Simulation summary

formula  symmetry  case  experiment  method  calculated electronic band gap [eV]
TaNb2P5  Cmc21  -  -  DFT-HSE06  0.0
La3ScO6  R-3  -  -  DD-RSH-CAM  6.9
rock-salt lanthanum monosulfide  Fm-3m  -  band gap 0 eV (a metal, no gap)  DFT-HSE06  0.0
InAlTe3  R32  -  -  DFT-HSE06  0.0
BeHg3S2Te2  R3m  on the lattice of BeCd3S2Te2  -  AK13  0.0
WZ indium phosphide  -  -  InP (P63mc): band gap 1.42 eV (nanostructure, 300 K, photoluminescence)  GW (G0W0 from r²SCAN)  1.4
ordered KGa0.5In0.5O2  P2/m  -  -  HISS+SOC  5.1
molybdenum monocarbide (MoC)  Cmcm  at 12 GPa  MoC (NaCl type, Fm-3m) at ambient pressure: band gap 0 eV (a metal, no gap)  DFT (LDA)  0.0
CuRh2Al4  Cmmm  -  -  rev-vdW-DF2  0.0
ordered In0.6Ga0.4Sb  Cm  -  -  DFT-HSE06  0.4
Rb2ZrClI3Br2  Cm  -  -  DFT-HSE06  3.0
MgZn5S4Se2  P3m1  +2% biaxial strain in the (0001) plane  -  DFT-PBEsol  1.5